Task: estimate the PBEsol result for ordered Nb0.25Ta0.75Si (Pmm2).
Answer: cell volume per atom 15.6 Å³/atom

Task: estimate the r2SCAN result for ordered Mg0.5Zn0.5CuO2 (Pmmm).
Answer: cell volume per atom 9.4 Å³/atom

Task: estimate the PBE+D3(BJ) result for NbSSe (P-6m2).
Answer: cell volume per atom 19.3 Å³/atom

Experimentally, CdS (F-43m) has a volume of 24.81 Å³/atom (diffraction).
Task: estimate the LDA result for rock-salt cadmium sulphide.
Answer: cell volume per atom 19.2 Å³/atom

Q: What does PBEsol give for AcN (P63mc)?
A: The cell volume per atom is 24.2 Å³/atom.

Q: What does PBEsol give for AuCuHgI4 (P222)?
A: The cell volume per atom is 32.9 Å³/atom.

Task: estimate the PBEsol result for Sn2CGe (P3m1).
Answer: cell volume per atom 21.7 Å³/atom

In the lab, unstrained ZnS (P63mc) shows a volume of 19.81 Å³/atom (diffraction).
Q: What does Stillinger-Weber (force field) give for wurtzite zinc sulphide (P6_3mc) (-2% uniaxial strain along [11-20])?
A: The cell volume per atom is 19.7 Å³/atom.

Q: What does rev-vdW-DF2 give for ordered W0.25Mo0.75Te2 (Pmm2) (+1.6% biaxial strain in the (010) plane)?
A: The cell volume per atom is 26.0 Å³/atom.

In the lab, unstrained Al2RhLi (Fm-3m) shows a volume of 13.35 Å³/atom (diffraction).
Task: estimate the PET-OMat-S (machine-learned potential) result for Al2RhLi (Fm-3m) (+1% biaxial strain in the (001) plane).
Answer: cell volume per atom 13.8 Å³/atom

Experimentally, FePt (P4/mmm) at ambient pressure has a volume of 13.70 Å³/atom (diffraction).
Task: estimate the EAM (force field) result for L10 iron platinum (P4/mmm) (at 10 GPa).
Answer: cell volume per atom 12.3 Å³/atom

Q: What does SevenNet-0 (machine-learned potential) give for TlZr3 (Pm-3n)?
A: The cell volume per atom is 23.0 Å³/atom.

Q: What does r2SCAN give for AgIn2Au3 (C2/m)?
A: The cell volume per atom is 19.7 Å³/atom.

Task: estimate the PBEsol result for HfTiCrN3 (I4mm).
Answer: cell volume per atom 9.9 Å³/atom

Q: What does PBE+D3(BJ) give for antiperovskite SnSr3O (-2% uniaxial strain along [110])?
A: The cell volume per atom is 26.6 Å³/atom.

Q: What does PBEsol give for ordered PtGe0.5Si0.5 (Pmn2_1) (-1.5% uniaxial strain along [010])?
A: The cell volume per atom is 15.5 Å³/atom.